Within PBEsol, the (110) facet of Ac (space group Fm-3m) (film 7.8 angstroms in thickness) (remark: doubtful) is found to have a DOS near E_F (about ±0.2 eV) of 1.677 states/eV per atom. The (001) facet of periclase (MgO) (film 17.0 angstroms in thickness) was studied in r²SCAN (remark: doubtful: it includes the strain energy of another functional's geometry), where its surface energy per unit area equals 1.2 J/m2. Experiment gives it a surface energy of 1.2 J/m² (rock-salt, (001) face). Within PBEsol, the (100) surface of PtPdSi2 (space group Pmn21) (5.3 Å film) is found to have an electron work function of 4.8 eV. Within PBE, the (100) facet of Ag3PS4 (space group Pmn2_1) (film 7.5 angstroms in thickness) (remark: doubtful: it includes the strain energy of another functional's geometry) is found to have a surface energy per unit area of 0.2 J/m2. A neutral Mg-on-La antisite (10-fold site) in La4MgOS6 (space group P63mc) (24-atom cell, from the pure elements) was studied in r²SCAN, where its formation energy equals 4.8 eV. Within r²SCAN, the (100) facet of C49 TiSi2 (space group Cmcm) (film 7.0 angstroms in thickness) is found to have an electron work function of 4.4 eV. Experimentally, TiSi2 (Fddd) has a work function of 3.95 eV. Within r²SCAN, the (11-20) facet of intermetallic Ag2CuIn (space group P3m1) (film 4.5 angstroms in thickness) is found to have a calculated electronic band gap of 0.0 eV. Within PBE, the (11-20) facet of GaTaC2 (gallium tantalum carbide) (space group R3m) (film 3.4 angstroms in thickness) is found to have a surface energy per unit area of 1.8 J/m2. Within PBE+D4, a neutral antimony monovacancy (VSb) (next to 4 Ga) in ordered In0.2Ga0.6Al0.2Sb (space group Cm) (30-atom simulation cell, with respect to the elemental phases) (remark: doubtful: it includes the strain energy of another functional's geometry) is found to have a formation energy of 2.9 eV. A 2D form of ordered In0.5Ga0.5Se (space group R3m) (1-layer) was studied in LDA, where its enthalpy of formation equals -0.5 eV/atom. TaNbSe5 (tantalum niobium selenide) (space group P2/m) was studied in PBEsol, where its mean bond length at the Ta site for 5-fold coordination equals 2.477 angstrom. Within PBEsol, the (100) facet of PtNiGe (platinum nickel germanide) (space group Pmmn) (film 4.2 angstroms in thickness) (remark: doubtful) is found to have a DOS near E_F (about ±0.2 eV) of 0.612 states/eV per atom. Within WC, the (111) surface of cubic Ag2O (space group Pn-3m) (5.4 Å film) is found to have an ionization energy of 5.4 eV. ilmenite NaBiO3 (space group R-3) was studied in PBEsol, where its volume equals 14 Å³ per atom. When it is measured, the volume is 14.30 Å³/atom (diffraction). The (100) facet of CdBaPF (space group P4/nmm) (film 6.6 angstroms in thickness) was studied in PBE, where its ionization energy equals 3.7 eV. Neutral hydrogen at an interstitial site (H_{i}) in intermetallic PdAuSn8 (space group C2) (30-atom simulation cell, with respect to the elemental phases) was studied in PBE, where its formation energy equals 0.7 eV. A sheet of SnSSe (space group P63mc) (4 layers) was studied in LDA, where its energy of cleavage equals 0.2 J/m2. ordered GaAs0.5Sb0.5 (space group Pmc2_1) was studied in PBE, where its polycrystalline shear modulus in the Voigt-Reuss-Hill approximation equals 32.47 GPa, its Young's modulus (Voigt–Reuss–Hill average) equals 80.46 GPa, its Poisson's ratio (Voigt–Reuss–Hill average) equals 0.239, its empirically predicted hardness H_V equals 4.903 GPa, its longitudinal wave speed c_L in a polycrystal equals 4.261 km/s and its transverse sound velocity v_t of the polycrystalline aggregate equals 2.495 km/s. The (001) surface of LaNiBN (space group P4/nmm) (22.1 Å film) was studied in PBEsol, where its electron work function equals 2.2 eV. Within PBE, ReMoS2Te2 (space group Imm2) is found to have a volume of 22 Å³ per atom. YSc2InN4 (space group I-4m2) was studied in PBEsol, where its elastic constant C13 equals 113.3 GPa, its elastic constant C33 equals 343.8 GPa, its elastic constant C44 equals 134.5 GPa, its Poisson's ratio (Voigt–Reuss–Hill average) equals 0.227, its longitudinal wave speed c_L in a polycrystal equals 7.789 km/s and its transverse sound velocity v_t of the polycrystalline aggregate equals 4.632 km/s. Within LDA, a 2D form of ordered SnS0.5SeTe0.5 (space group Pm) (1-layer) (remark: doubtful) is found to have an electron work function of 5.7 eV. A neutral silicon monovacancy (VSi) (site 1 of 4) in ordered Zr0.5Ti0.5PtSi2 (space group Pm) (32-atom simulation cell, with respect to the elemental phases) was studied in MACE-MPA-0 (machine-learned potential), where its formation energy equals 0.3 eV. The (111) surface of L12 Ni3Fe (space group Pm-3m) (6.0 Å film) was studied in PBEsol, where its magnetization M equals 1.3 μB/atom.